Computed values

[PET-OMat-S (machine-learned potential)] cubic Rh₂VAl (space group Fm-3m, cubic) (remark: without LO-TO splitting): ω_max(Γ) = 294 1/cm
[DFT-LDA] triclinic CuMnO₂ (space group P-1, triclinic), -2% biaxial strain in the (001) plane: computed band-gap energy = 0.5 eV
[DFT-LDA] rhombohedral Sb₄Te₃ (space group R-3m, rhombohedral), -4.5% uniaxial strain along [11-20], other dimensions held: strain energy Es = 18.72 meV atom⁻¹, stress along the uniaxial loading direction (positive for tension) = -4.348 GPa
[r²SCAN+D3(BJ)] CS2 (space group Pbcn): formation energy from the elements = 0.2 eV per atom
[DFT (PBEsol)] Ta2Fe3Ni4 (space group C2/m): formation energy from the elements = -0.2 eV per atom
[LAK] tetragonal Ba₃Hf₂S₇ (space group I4/mmm, tetragonal): computed lowest direct band-gap energy E_dir = 1.648 eV
[DFT (PBEsol)] SnSiO3 (space group Cmcm): formation energy from the elements = -2.0 eV per atom
[DFT (PBEsol)] triclinic NaAg₃C₄N₄S₄ (space group P1, triclinic): electron band mass = 1.28 m_0
[r2SCAN meta-GGA] tetragonal FeNi₉Cu₂ (space group P4/mmm, tetragonal) (remark: doubtful: it includes the strain energy of another functional's geometry): formation energy from the elements = 0.0 eV per atom
[r²SCAN-L] tetragonal TaNbW₆ (space group P4/mmm, tetragonal), +1% biaxial strain in the (001) plane: computed band-gap energy = 0.0 eV
[DFT (PBEsol)] tetragonal germanium disulfide (space group P4₁2₁2, tetragonal): atomic volume = 23 Å³ per atom [experiment: GeS2 (I-42d): volume 22.88 Å³/atom (diffraction)]
[HISS] tetragonal Ca₃Ag₂Ga (space group P4/mmm, tetragonal), +2% biaxial strain in the (100) plane: computed band-gap energy = 0.0 eV